Computed values

compound & space group & system & measured & theory & remark & result \\
\hline
Fe$_{4}$Ni & R$\bar{3}$m & (0001) surface, 10.0 Å thin film & - & DFT (r2SCAN) & - & mean distance to the nearest neighbour 2.521 Å; distance between the film's outermost nuclei 8.218 Å; shortest distance between two atoms 2.496 Å \\
ordered W$_{0.5}$Mo$_{0.5}$S$_{1.5}$Se$_{0.5}$ & - & isolated sheet & - & rev-vdW-DF2 & - & calculated widest gap near the Fermi level 1.579 eV; calculated gap between filled and empty levels 1.579 eV \\
Cd2ZnTe3 & P1 & Al substituting for Zn (site 2 of 2), 1 in 4 & - & DFT (r2SCAN) & - & lattice constant a 4.566 Å; lattice constant b 7.906 Å; lattice constant c 12.00 Å; mean distance from the doped site to its 4 nearest neighbours 2.709 Å; change in volume per atom 1.540 % \\
PdCuAl$_{2}$ & P4/mmm & - & - & r2SCAN+rVV10 & - & density of states within about 0.4 eV of the Fermi level 0.195 states/eV per atom \\
Sc$_{2}$SnO$_{2}$ & I4/mmm & - & - & MACE-MPA-0 (machine-learned potential) & - & volume 17 Å³/atom \\
Mg4PdBi & - & (001) film, about 10 Å thick (on the ordered crystal's own axes), with Cd for the outermost Mg & - & DFT (PBEsol) & - & mean distance to the nearest neighbour 2.706 Å; height between the outermost atoms 8.454 Å; distance from a replaced site to the nearest atom of the rest of the film 2.776 Å \\
ferroelectric lithium tantalate & - & Li-site B (BLi), 1 out of 8 & - & DFT (r2SCAN) & - & substitution energy 4.5 eV \\
HCdOF & Pmn21 & (100) surface, 12.1 Å film & - & HSE12s & - & calculated band gap 4.2 eV \\
Ga$_{3}$Al$_{2}$NP$_{4}$ & Cm & - & - & hybrid DFT (HSE06) & - & calculated smallest direct gap 1.676 eV \\
fergusonite yttrium tantalate & C2/c & - & YTaO4 (P2/c): volume 12.22 Å³/atom (diffraction) & vdW-DF-cx & - & volume 12 Å³/atom \\
Ag2SnSb & P21/m & neutral H interstitial, 32-atom cell & - & hybrid DFT (HSE06) & - & density of states within about 0.4 eV of the Fermi level 0.308 states/eV per atom \\
CmAs & Fm-3m & (001) surface, 14.5 Å film & - & HISS & - & net magnetic moment 3.5 μB/atom \\
Ru$_{2}$PtNiAl$_{4}$ & R$\bar{3}$m & neutral antisite Ni on the Al sublattice (NiAl) (next to 6 Al, 1 Ni, 3 Pt and 4 Ru), 32-site supercell, all Δμ = 0 relative to the elemental phases & - & hybrid DFT (HSE06) & doubtful: it includes the strain energy of another functional's geometry & formation energy 1.8 eV \\
rock salt strontium polonide & - & (001) surface, 16.9 Å thin film & - & hybrid DFT (HSE06) & - & surface energy 0.3 J/m2 \\
Y$_{8}$As$_{4}$P$_{3}$S & R$\bar{3}$m & P-site Sb (SbP), 1 out of 6 & - & DFT (PBEsol) & - & density of states within about 0.4 eV of the Fermi level 0.179 states/eV per atom \\
ZrTiNbN$_{3}$ & C2/c & neutral antisite Nb on the Zr sublattice (NbZr), 36-site supercell, all Δμ = 0 relative to the elemental phases & - & DFT (PBEsol) & - & formation energy 1.3 eV \\
TlCl$_{2}$Br & Cm & - & - & GLLB-SC & doubtful & hole mass (harmonic mean over directions) 2.230 m_e \\
Au$_{2}$GaSb & I$\bar{4}$2d & (110) surface, 9.6 Å thin film & - & DFT (PBEsol) & doubtful: the cell's symmetry or starting geometry may have kept it from a lower structure & surface energy 0.5 J/m2 \\
MgCu3Ga2 & P63/mmc & - & - & PET-OMat-S (machine-learned potential) & - & bulk modulus 89 GPa \\
ScMoO$_{2}$ & R$\bar{3}$m & (11$\bar{2}$0) surface, 6.0 Å thin film & - & DFT (r2SCAN) & - & electron affinity 1.8 eV \\
InSn$_{3}$Se$_{4}$ & P4/mmm & (110) surface, 14.8 Å thin film & - & r2SCAN+SOC & - & work function 4.1 eV \\
AgCd & Pm-3m & (110) surface, 11.7 Å film & bulk AgCd (Pm-3m): band gap 0 eV (metallic, no gap) & DFT (r2SCAN) & - & calculated band gap 0.0 eV \\
ordered MgSi$_{0.5}$Ge$_{0.5}$O$_{3}$ & C2/m & - & - & TASK & - & calculated band gap 5.8 eV \\
Ca$_{3}$Pd$_{7}$Ag$_{2}$ & C2/m & neutral vacant Ca site (VCa) (16-fold site), 36-site supercell, all Δμ = 0 relative to the elemental phases & - & DFT (PBEsol) & doubtful: it relaxed to a cell whose proportions differ from the given one's by over 8% & formation energy 3.4 eV \\